First-principles data

At the vdW-DF2 level, ReFe2Si3 (No. 65) shows a density of states within about 0.2 eV of the Fermi level of 0.613 states/eV per atom, a spin polarisation near the Fermi level of -37.56 % and a largest spin moment on one atom of 1.581 μB.

At the GGA-PBEsol level, Ru2BiO6 (P-31m) shows a bulk modulus of 139 GPa.

At the HSE level, Nb5Pb (No. 65) (+0.5% biaxial strain in the (010) plane) shows a volume of 19 Å³/atom.

At the SCAN level, K2SI3Br3 (No. 42) (remark: doubtful) shows a hole mass (harmonic mean over directions) of 0.788 m_e.

According to PET-OMat-S (machine-learned potential), Zr6AgZn (No. 200) has a longitudinal speed of sound in a polycrystal of 4.742 km/s, a transverse speed of sound in a polycrystal of 2.614 km/s and an elastic Debye temperature of 313.7 K.

According to r2SCAN+D3(BJ), C10H8Cl2F2N2Pt (No. 2) (at 1 GPa) (remark: doubtful) has a hole mass (harmonic mean over directions) of 7.845 m_e.

According to LAK, CeN (No. 225) (+0.5% biaxial strain in the (111) plane) has a density of states within about 0.2 eV of the Fermi level of 1.249 states/eV per atom, a mean Fermi velocity of 2.068 10⁵ m/s, an energy relative to the unstrained cell of 0.656 meV/atom and a mean in-plane stress, positive in tension of 1.348 GPa.

According to HSE, La4In2O (No. 139) has a formation energy of -1.2 eV/atom.

According to HSE, bcc Sn (No. 229) (at 4.5 GPa) has a density of states within about 0.2 eV of the Fermi level of 0.478 states/eV per atom and a mean Fermi velocity of 17.82 10⁵ m/s.

At the PET-OMat-S (machine-learned potential) level, FeCr2S4 (Fd-3m) (+0.5% uniaxial strain along [001]) shows an energy relative to the unstrained cell of 0.108 meV/atom and a uniaxial stress, positive in tension of 0.403 GPa.

In experiments on TaCo3 (R-3m), the volume is 12.21 Å³/atom (diffraction). At the SevenNet-l3i5 (machine-learned potential) level, TaCo3 (No. 166) shows a volume of 12 Å³/atom.

Measurements on VSi2 (P6422) find a band gap of 0 eV (a metal, no gap). According to HSE, C40 VSi2 (No. 181) has a computed band gap of 0.0 eV.

According to r²SCAN, CaPd6Bi (No. 38) has a formation energy of -0.4 eV/atom.

At the MACE-MPA-0 (machine-learned potential) level, BaAu2 (No. 191) (on the lattice of BaGe2) shows a bulk modulus of 54 GPa.

At the GGA-PBEsol level, GdCoGe3 (I4mm) shows an elastic constant C13 of 71.80 GPa, an elastic constant C33 of 185.4 GPa, an elastic constant C44 of 48.92 GPa, a largest spin moment on one atom of 6.920 μB, a Poisson's ratio (Hill average) of 0.285 and a longitudinal speed of sound in a polycrystal of 4.688 km/s.

According to GGA-PBEsol, Co5Ni3 (No. 65) (+2.25% uniaxial strain along [100]) has a magnetic moment of 1.3 μB/atom.

According to optB88-vdW, Ni5GaP (No. 123) has a formation energy of -0.4 eV/atom.

At the PBEsol+D3 level, MgZn6S6Se (No. 160) (+2% biaxial strain in the (0001) plane, other dimensions held) shows a computed smallest direct gap of 1.658 eV.

According to GGA-PBEsol, ordered Cs0.4Na0.2Li0.4Br (No. 2) has a formation energy of -1.8 eV/atom.

According to HSE12s, Co2NiPd (No. 11) (on the lattice of Co2NiCu) has a computed band gap of 0.0 eV.

According to TM, MgSb2 (No. 64) has a formation energy of -0.1 eV/atom.

At the r2SCAN+D3(BJ) level, C2HgN2Te2 (No. 12) shows an electron effective mass of 0.56 m_e.

According to GGA-PBEsol, NaAu3ZrTe4 (No. 111) (-2.4% biaxial strain in the (100) plane) has an energy relative to the unstrained cell of 7.229 meV/atom and a mean in-plane stress, positive in tension of -1.630 GPa.

At the GGA-PBEsol level, FePt2Ga (No. 123) shows a bulk modulus of 218 GPa.